First-principles data

PdCo2 (P-3m1); MEAM (force field) (remark: without LO-TO splitting); highest Γ-point phonon frequency 303 cm⁻¹
Ga2Th (I41/amd), -0.8% isotropic strain within the (001) plane; PBEsol (remark: without LO-TO splitting); highest Γ-point phonon frequency 269 cm⁻¹
V2ScN2Cl (P-6m2); PET-OMat-S (machine-learned potential) (remark: without LO-TO splitting); highest Γ-point phonon frequency 495 cm⁻¹
B1 scandium nitride, +3% isotropic strain within the (001) plane; LDA (remark: without LO-TO splitting); highest Γ-point phonon frequency 370 cm⁻¹ [lab value: ScN (Fm-3m): highest zone-centre phonon = 340.7 cm⁻¹ (film, spectroscopic ellipsometry)]
potassium fluoride (Fm-3m), +2.4% isotropic strain within the (001) plane; r2SCAN+D3(BJ) (remark: without LO-TO splitting); highest Γ-point phonon frequency 222 cm⁻¹ [lab value: unstrained KF (Fm-3m): highest zone-centre phonon = 185.8 cm⁻¹]
AlIn2P2Sb (I-4m2); PW91 (remark: without LO-TO splitting); highest Γ-point phonon frequency 368 cm⁻¹
Nb2GeSn (P-6m2); PBE (remark: without LO-TO splitting); highest Γ-point phonon frequency 288 cm⁻¹
SnIn2CuAu4 (Pmm2); PET-OMat-S (machine-learned potential) (remark: without LO-TO splitting); highest Γ-point phonon frequency 151 cm⁻¹